Simulation summary

Ag$_{2}$Te$_{2}$Zn in P4$_{2}$/nmc; r2SCAN; E$_{f}$: -0.20 eV atom⁻¹
CaMn$_{4}$Ni$_{3}$O$_{12}$ in Im-3; r2SCAN; magnetization M: 0.30 μB/atom
BrF$_{4}$Tl$_{5}$ in P4; HSE06; calculated direct band gap: 2.72 eV
LiLuTe$_{2}$ in R-3m; r2SCAN+rVV10; volume: 27.4 Å^3/atom
AgMnO$_{4}$ in Cmcm; r2SCAN; volume: 14.3 Å^3/atom; vs lab value: AgMnO4 (P21/c): volume = 13.95 Å³/atom (diffraction)
B$_{4}$TiW$_{2}$ in Immm, spin polarisation off; PBE; E$_{f}$: -0.67 eV atom⁻¹
MnO$_{2}$ in P-31m; r2SCAN+U; maximum local moment m$_{max}$: 2.58 μB; magnetisation μ$_{0M}$: 0.00 T; energy by which FM order is favored over the best competing order: -29.1 meV per magnetic atom; vs lab value: MnO2 (P42/mnm): ordered moment = 2.34 μB (for Mn)
Cs$_{2}$F$_{6}$InLu in Fm-3m; HSE06; calculated bandgap: 4.80 eV
PRuSr$_{2}$ in P4/nmm; r2SCAN; E$_{f}$: -0.69 eV atom⁻¹
ordered MnSe$_{0.5}$S$_{0.5}$ in P-6m2, transition: Néel; r2SCAN linear response, Monte Carlo; Néel temperature from linear-response theory: 537 K
F$_{2}$NaOW in Pna2$_{1}$; r2SCAN+rVV10; E$_{f}$: -2.05 eV atom⁻¹
CaLu2HfO6 in R3; HSE06; volume: 13.5 Å^3/atom
M-type LuTaO4 in C2/c; r2SCAN; static dielectric constant: 19.3; vs lab value: LuTaO4 (M'-type fergusonite, P2/a, P2/c): static permittivity = 16.2 (ceramic, 300 K, infrared reflectivity fit)
Li$_{2}$MnN$_{2}$ in I-4; r2SCAN+rVV10; density: 3.20 g cm⁻³; energy relative to competing phases: 64 meV per atom; E$_{coh}$: 3.87 eV atom⁻¹; total density of states (TDOS) at E$_{F}$: 0.15 per eV per atom
GeMnO$_{3}$ in C2/c; r2SCAN; volume: 11.8 Å^3/atom; vs lab value: GeMnO3 (Pbca): volume = 12.07 Å³/atom (diffraction)
PdSnF8 in C2/m; r2SCAN; magnetization M: 0.00 μB/atom
VFeAs2 in P21/m; r2SCAN; E$_{f}$: -0.35 eV atom⁻¹
β-NNb$_{2}$ in P-31m; r2SCAN+rVV10; E$_{f}$: -1.10 eV atom⁻¹; vs lab value: formation enthalpy = -255.6 kJ/mol (298.15 K, combustion bomb calorimetry)
B$_{2}$EuF$_{2}$O$_{3}$ in P2$_{1}$/c; r2SCAN; E$_{f}$: -3.13 eV atom⁻¹
B$_{3}$Ir$_{2}$W in R32; r2SCAN; shear elastic modulus: 152 GPa; Young's modulus of elasticity: 396 GPa
Na3OsO6 in P21; r2SCAN; volume: 12.7 Å^3/atom
B$_{2}$F$_{2}$KLiO$_{3}$ in R32; r2SCAN; density: 2.59 g cm⁻³; energy relative to competing phases: 75 meV per atom; E$_{coh}$: 5.54 eV atom⁻¹
Y2NbReN6 in R3; HSE06 with spin-orbit coupling; calculated bandgap: 2.05 eV
CrCsMnSe$_{2}$ in P4$_{2}$/mmc; r2SCAN; E$_{f}$: -1.02 eV atom⁻¹